First-principles data

We ran PBE+D3(BJ) on MgCuPI in R3m and found that its magnetic moment is 0.07 μB/atom.
When Ge2V2Te5 in P-3m1, #164 is calculated with GGA-PBE, the magnetic moment is 0.46 μB/atom.
When K4CrPtF12 in R-3m, #166 is calculated with GGA-PBEsol, the magnetic moment is 0.11 μB/atom.
We ran optB86b-vdW on Mn3Fe3Ga2 in C2/m, #12 (+0.8% (010) biaxial strain) and found that its magnetic moment is 1.24 μB/atom.
We ran GGA-PBE on TiNb3Co8 in P-4m2 and found that its magnetic moment is 0.17 μB/atom.
We ran PBE+U on Pb3Cr2Ge4O14 in P1 and found that its magnetic moment is 0.26 μB/atom.
When unstrained EuZn2Ge2 (I4/mmm) is measured, the saturation moment per atom is 1.32 μB (powder, in a saturating field, 2 K, magnetization at 5.5 T). We ran GGA-PBEsol on EuZn2Ge2 in P4/nmm, #129 (+4.5% (110) biaxial strain) and found that its magnetic moment is 1.38 μB/atom.
We ran GGA-PBE on NiAs-type CrSb (ε_[11-20] = +1%, uniaxial) and found that its magnetic moment is 1.42 μB/atom.
When Fe0.5Pd0.5 (alloy, Fm-3m) is measured, the saturation moment per atom is 1.604 μB. When FePd in R-3m, #166 is calculated with r2SCAN+rVV10, the magnetic moment is 1.66 μB/atom.
We ran r²SCAN on La2TiGaO6 in P4/mmm, #123 and found that its magnetic moment is 0.07 μB/atom.
When Ba2RuNbO6 in P4/mmm, #123 (+1.5% (110) biaxial strain) is calculated with LDA, the magnetic moment is 0.06 μB/atom.
We ran LAK on GaCrP in P-62m, #189 and found that its magnetic moment is 0.56 μB/atom.
When TiNbCo4 in F-43m is calculated with LDA, the magnetic moment is 0.00 μB/atom.
We ran GGA-PBEsol on MnPtNi6 in P4/mmm, #123 (remark: doubtful) and found that its magnetic moment is 0.90 μB/atom.
In experiments on unstrained LuFe2O4 (charge-ordered layered rhombohedral-derived, R-3m), the saturation moment per atom is 0.4143 μB (magnetisation). When LuFe2O4 in C2/m, #12 (+2% (001) biaxial strain) is calculated with GGA-PBE, the magnetic moment is 0.00 μB/atom.
We ran B3LYP on NiGa2S4 in C2/m and found that its magnetic moment is 0.00 μB/atom.
We ran GGA-PBE on MnO in P42/mmc (remark: not the ground state) and found that its magnetic moment is 1.63 μB/atom.
Experiment gives CoFe (Pm-3m) a saturation moment per atom of 2.5 μB (ordered CsCl type, 298 K, atomically ordered, approximate value). We ran GGA-PBEsol on B2 CoFe in Pm-3m, #221 and found that its magnetic moment is 2.23 μB/atom.
We ran GGA-PBE on VWO4 in Pmn21, #31 and found that its magnetic moment is 0.30 μB/atom.
We ran PBE+U on KCoMnO4 in Pmmn, #59 and found that its magnetic moment is 0.43 μB/atom.
When unstrained Mn2CoAl (inverse Heusler, F-43m) is measured, the saturation moment per atom is 0.5 μB. We ran GGA-PBEsol on inverse Heusler Mn2CoAl in F-43m (+2.4% biaxial strain in the (001) plane, other dimensions held) (remark: doubtful) and found that its magnetic moment is 0.50 μB/atom.
When KVSiO4 in P63 is calculated with PBE+U, the magnetic moment is 0.29 μB/atom.
In experiments on Ni (Fm-3m), the saturation moment per atom is 0.62 μB (0 K). We ran WC on Ni in Fm-3m, #225 and found that its magnetic moment is 0.64 μB/atom.
In experiments on Y2Mn2O7 (Fd-3m), the saturation moment per atom is 0.4818 μB (powder, 5 K, magnetization versus field). We ran PBE+U on pyrochlore Y2Mn2O7 (collinear AFM, moments changing sign from one (001) plane to the next) and found that its magnetic moment is 0.00 μB/atom.